ScN, (001) surface slab, around 9 angstroms thick, outermost scandium swapped out for aluminum by HSEsol → valence band maximum below the vacuum level 6.04 eV
β-GaTe, two-dimensional (2D) nanosheet, 1 ML by PBE+D3(BJ) → avg. NN distance rNN 2.563 Å, z_max − z_min of the atomic positions 5.012 Å, a-axis lattice constant 4.078 Å
Os (space group No. 63) by DFT-PBE → volume 14.3 A^3/atom; vs experiment: Os (P63/mmc): volume = 13.99 Å³/atom (diffraction)
Cs4SnPb3Br12 (space group No. 229) by PET-OMat-S+D3(BJ) (machine-learned potential) → Voigt–Reuss–Hill shear modulus 8.48 GPa, Young's modulus E in the Hill approximation 22.40 GPa, highest zone-center phonon frequency of the computed cell 166.5 1/cm, νH 0.321, aggregate compressional wave velocity VP 2.673 km/s, speed of sound (shear waves, polycrystal) 1.372 km/s